Computed values

We ran r2SCAN on CoGeAs (space group Pmn21, no. 31) (remark: the magnetic order is undecided) and found that its largest atomic magnetic moment is 0.34 μ_B, its μ0M is 0.06 T, its magnitude of the spin polarization at the Fermi level is 18 % and its FM stabilisation energy against the most favourable competing order is 1 meV per magnetic atom.
Experiment gives NbC (Fm-3m) a formation enthalpy of -138 kJ/mol (298 K). When rock-salt niobium carbide (no spin) is calculated with r2SCAN, the enthalpy of formation is -0.64 eV per atom.
When KCo2F6 (space group Pmn21) is calculated with r2SCAN+U, the enthalpy of formation is -2.45 eV per atom.
When Co4Ni (space group R-3m, no. 166) is calculated with r2SCAN, the theoretical density is 8.91 g/cm³, the formation energy ΔEcp relative to the most competing phases is 39 meV atom⁻¹, the cohesive energy per atom is 4.69 eV per atom and the density of states at the Fermi level is 0.88 per eV per atom.
We ran r2SCAN+rVV10 on Cs3LaBr6 (space group P21/c) and found that its theoretical density is 3.83 g/cm³, its formation energy ΔEcp relative to the most competing phases is 46 meV atom⁻¹ and its cohesive energy per atom is 3.69 eV per atom.
When LaFe2Ge2 (space group I4/mmm, no. 139) is calculated with r2SCAN, the magnetization M is 1.09 Bohr magnetons per atom.
When Cs2VBr6 (space group I4/mmm) is calculated with r2SCAN+U, the mean atomic volume is 34.9 Å3/atom.
We ran r2SCAN+rVV10 on Na4SiSe4 (space group P42/nmc, no. 137) and found that its enthalpy of formation is -1.08 eV per atom.
When Cr2MnP (space group I-42m, no. 121) is calculated with PBE, the magnetization M is 0.00 Bohr magnetons per atom.
Measurements on Sr2GaTaO6 (I4/m) find a volume of 12.27 Å³/atom (298 K, diffraction). We ran r2SCAN on strontium gallium tantalate (Sr2GaTaO6) (space group R-3, no. 148) and found that its mean atomic volume is 12.3 Å3/atom.
We ran r2SCAN+D4 on Ir3Se5I (space group Cm, no. 8) and found that its theoretical density is 9.85 g/cm³ and its formation energy ΔEcp relative to the most competing phases is 65 meV atom⁻¹.
We ran r2SCAN on KMn2FeS4 (space group P2/c) and found that its theoretical density is 2.67 g/cm³, its formation energy ΔEcp relative to the most competing phases is 19 meV atom⁻¹ and its cohesive energy per atom is 4.04 eV per atom.
We ran r2SCAN on LuTiSi (space group P4/nmm, no. 129) (no spin) and found that its mean atomic volume is 19.4 Å3/atom.
We ran r2SCAN on PuAsSe (space group P4/nmm) and found that its theoretical density is 9.56 g/cm³, its formation energy ΔEcp relative to the most competing phases is 7 meV atom⁻¹, its cohesive energy per atom is 4.36 eV per atom and its density of states at the Fermi level is 0.25 per eV per atom.
When clerite (MnSb2S4) is calculated with r2SCAN+rVV10, the enthalpy of formation is -0.54 eV per atom.
We ran r2SCAN+U, with Eu²⁺ and U = 5 eV on Eu2HBr4 (space group R-3m, no. 166) and found that its position of the lowest unoccupied 4f level (r2SCAN+U) is 10.9 eV and its top of the occupied 4f states (r2SCAN+U) is 0.7 eV.
When Na2SiO3 (Cmc21) is measured, the formation enthalpy is -1554.9 kJ/mol (298 K). We ran r2SCAN on Na2SiO3 (space group Cmc21) and found that its enthalpy of formation is -2.56 eV per atom.
We ran HSE06 on Ruddlesden-Popper Sr2HfO4 and found that its calculated direct gap Eg^dir is 5.44 eV, its theoretical density is 6.51 g/cm³ and its formation energy ΔEcp relative to the most competing phases is 24 meV atom⁻¹.
When NpNi4Zn (space group F-43m, no. 216) is calculated with r2SCAN, the mean atomic volume is 13.4 Å3/atom.
When La2Lu2IrAu3 (space group Pmm2, no. 25) (no spin) is calculated with r2SCAN, the compression modulus is 85 GPa.
In the lab, SrH2 (Pnma) shows a cohesive energy of 2.69 eV per atom. When cotunnite-type strontium hydride is calculated with AFQMC on cohesion (with the RPA's size correction), the auxiliary-field QMC cohesive energy E_coh is 2.75 eV per atom and the fraction of the cohesive energy due to electron correlation is 24 %.
When zinc aluminum selenide (ZnAl2Se4) (space group Amm2, no. 38) (compare: structure) is calculated with PBE against the same structure, the energy with respect to the lower-energy polymorph reported for the trial (PBE) is 43 meV atom⁻¹.
We ran r2SCAN+U on CrOsO4 (space group P2/c, no. 13) and found that its enthalpy of formation is -1.69 eV per atom.
When Rb2U3O9 (space group Pmmm, no. 47) is calculated with r2SCAN, the mean atomic volume is 17.6 Å3/atom.